ordered Ge0.5Si4.5C2 in Cm, neutral silicon monovacancy (site 5 of 9), 42-atom simulation cell, with respect to the elemental phases | DFT-LDA (remark: doubtful: it includes the strain energy of another functional's geometry) | formation energy E_f: 2.20 eV
molybdenum nitride Mo2N in R-3m, (10-11)-oriented surface, slab thickness = 12.2 Å | DFT (PBE) | N(E) within ~0.2 eV of E_F: 0.612 states/eV per atom
InAlAsSb in Pm | revPBE+D3(BJ) | ΔE_f: -0.09 eV/atom
3C-SiC in F-43m, neutral Li interstitial, 32-atom cell | PBEsol+D3 (remark: doubtful: the moment doesn't fit the electron count, so bands are partly filled on this k-mesh) | theoretical largest gap near E_F: 1.179 eV | theoretical E_LUMO − E_HOMO: 0.000 eV; vs expt.: undoped SiC (3C, F-43m): band gap 2.4 eV (indirect, low temperature)
ordered AlSb0.75P0.25 in P-43m, neutral aluminum monovacancy, 32-atom simulation cell, with respect to the elemental phases | DFT (PBEsol) | formation energy E_f: 2.29 eV
InAlCTe in R3m | HSE06@PBE | theoretical largest gap near E_F: 1.111 eV | theoretical E_LUMO − E_HOMO: 1.111 eV
wurtzite MgS in P6_3mc | PET-MAD-S 1.6 (machine-learned potential) | atomic volume: 22.7 Å3/atom; vs expt.: MgS (Fm-3m): volume 17.61 Å³/atom (diffraction)
sulvanite-type Cu3NbS4 | r2SCAN+D3(BJ)-ATM | mean electronic dielectric constant ε_∞: 6.267 | directionally averaged long-wavelength refractive index: 2.503 | signed birefringence (n_ε − n_ω): 0.000